Computed values

Y₅GeTe₅ in C2/m, no. 12 by r²SCAN+rVV10 => Fermi-level density of states 0.22 per eV per atom
Cs₄RbKSb₂ in P-6m2, no. 187 by r²SCAN+rVV10 shifted to the HSE06 gap => ordinary index n_o at 589 nm (E ⊥ c) 2.21, refractive index n_c at 589 nm 2.89
M'-type DyTaO₄ by r2SCAN => atomic volume 12.2 Å³ per atom [experiment: volume = 12.36 Å³/atom (diffraction)]
BaCe(CO3)2F in R-3m by HSE06 => calculated electronic band gap 4.57 eV
Sc₃Rh₅ in Cmmm, no. 65 by r2SCAN => ε_2^inter(0.5 eV) 98, ε_2^inter(0.75 eV) 53, ε_2^inter(1 eV) 38, ε_2^inter(1.25 eV) 30, ε_2^inter(1.5 eV) 24, ε_2^inter(2 eV) 20
Y2MgRu5Si2 in P4/mbm by r2SCAN => average imaginary part of the interband relative permittivity (800–2500 nm) 32
C10H10N2S6Zn in C2/c by HSE06 => calculated smallest direct gap 3.34 eV, calculated E_g (with SOC) 3.30 eV
La₅CO₄ in Immm, no. 71 by r2SCAN => bulk modulus B 122 GPa
GdThTe₄ in Imm2, no. 44 by r²SCAN+rVV10 => density of states at the Fermi energy including spin-orbit interaction 0.19 per eV per atom
NbPtAuZn in P4mm by r2SCAN => number of 3d electrons per zinc atom in filled states 10, E_F-referenced center of mass of the occupied Zn 3d partial DOS -7.78 eV
MgZn in Cmcm, no. 63 by r2SCAN => electric field gradient V_zz at Mg -0.20 ×10²¹ V/m², quadrupole asymmetry parameter for magnesium 0.16, magnitude of the Mg quadrupole coupling constant 0.964 MHz, highest pure quadrupole resonance frequency of magnesium 0.288 MHz, electric field gradient V_zz at Zn 4.83 ×10²¹ V/m², quadrupole asymmetry parameter for zinc 0.44
BaTiTeO6 in P-31c by r2SCAN => number of 5p electrons per tellurium atom in filled states 1.2, Te 5p-band center vs. VBM (occupied states) -4.74 eV, number of 2p electrons per oxygen atom in filled states 5.0, O 2p-band center vs. VBM (occupied states) -1.83 eV
ZrSnBr₆ in C2/m, no. 12 by r²SCAN+rVV10 shifted to the HSE06 gap => RI at 589 nm (along b) 2.20, RI at 589 nm (33° from the c axis) 2.50, n (λ = 589 nm, E at 50° to a) 2.79
Mg₃IrPd₂ in P4/mmm, no. 123 by r2SCAN (remark: metallic, and in good metals electrons carry most of the heat) => B/G 2.34, longitudinal acoustic velocity 4.67 km/s, v_t 2.44 km/s, average sound speed v_avg 2.73 km/s, Debye temperature 327 K, κ_L,min 0.86 W/m·K
ScMg₄Cu₅ in P4/mmm, no. 123 by r2SCAN => 3d-projected local density of states at the Fermi level per eV per scandium atom 0.89, 3d-projected local density of states at the Fermi level per eV per copper atom 0.068
Ti₂Ni₄Al₃ in P-3m1, no. 164 by r2SCAN => atomic volume 12.9 Å³ per atom
BaLu₂O₄ in Cmcm, no. 63 by r²SCAN shifted to the HSE06 gap => refractive index n_a at 589 nm 2.03, RI at 589 nm (along b) 2.01, refractive index n_c at 589 nm 1.97
YSbO₃ in R3m, no. 160 by r2SCAN => conduction-band density-of-states effective mass 1.4 m0, effective density of states in the conduction band at room temperature 4.3e+19 cm⁻³, energy distance from the lowest conduction band to the next 1.64 eV, effective hole mass 2.9 m0, m_h* (DOS) 10 m0, N_v at room temperature 8.4e+20 cm⁻³
KV(SO4)2 in C2/m by r²SCAN+U => conduction-band density-of-states effective mass 11 m0, effective density of states in the conduction band at room temperature 9.1e+20 cm⁻³, gap to the next-higher conduction band in the same spin channel 1.26 eV, effective hole mass 7.7 m0, m_h* (DOS) 9.0 m0, N_v at room temperature 6.8e+20 cm⁻³
HfNb₂Ru₅B₂ in Cmmm, no. 65 by r2SCAN => number of 5d electrons per hafnium atom in filled states 2.8, E_F-referenced center of mass of the occupied Hf 5d partial DOS -2.90 eV, number of 4d electrons per niobium atom in filled states 4.0, E_F-referenced center of mass of the occupied Nb 4d partial DOS -3.02 eV, number of 4d electrons per ruthenium atom in filled states 7.2, E_F-referenced center of mass of the occupied Ru 4d partial DOS -3.06 eV
CaRhGa in P4/nmm, no. 129 by r2SCAN => small-sphere absorption in water over the 400–700 nm range 22 μm²/μm³, small-sphere absorption in water over the 700–1350 nm range 5.3 μm²/μm³
Sr₃Fe₂RhO₉ in P4/mmm, no. 123 by r²SCAN+U => product of resistivity and electron mean free path along the least favourable axis 97.2 ×10⁻¹⁶ Ω m², current spin polarization 32 %
NiPt2Cu in R-3m by r2SCAN => elastic constant C11 360 GPa, elastic constant C12 156 GPa, elastic constant C13 147 GPa, elastic constant C33 356 GPa, elastic constant C44 73.7 GPa, elastic constant C14 29.7 GPa
CaMgPtGa in Cmc2₁, no. 36 by r2SCAN => intensity reflection coefficient at 450 nm 45 %, intensity reflection coefficient at 550 nm 52 %, intensity reflection coefficient at 633 nm 67 %, intensity reflection coefficient at 650 nm 67 %